skutterudite LaOs4As12: calculated and measured properties

### Lattice constant a
| source | value | notes |
|---|---|---|
| DFT-PBEsol | 8.542 Å | calculated |
| DFT-PBE | 8.635 Å | calculated |
| DFT-r2SCAN | 8.578 Å | calculated |
| experiment | 8.544 Å | - |
| experiment | 8.542 Å | single crystal, 295 K, single-crystal X-ray diffraction |

### Debye temperature
| source | value | notes |
|---|---|---|
| DFT-r2SCAN | 385 K | calculated |
| experiment | 377 K | filled skutterudite, body-centred cubic, single crystal, calorimetric, relaxation calorimetry |

### Band gap
| source | value | notes |
|---|---|---|
| optB88-vdW | 0.00 eV | calculated |
| SCAN | 0.00 eV | calculated |
| DFT-PBE | 0.00 eV | calculated |
| AM05 | 0.00 eV | calculated |
| DFT-r2SCAN | 0.00 eV | calculated |
| LAK | 0.00 eV | calculated |
| DFT-PBEsol | 0.00 eV | calculated |
| DFT (LDA) | 0.00 eV | calculated |
| experiment | 0 eV | a metal, no gap |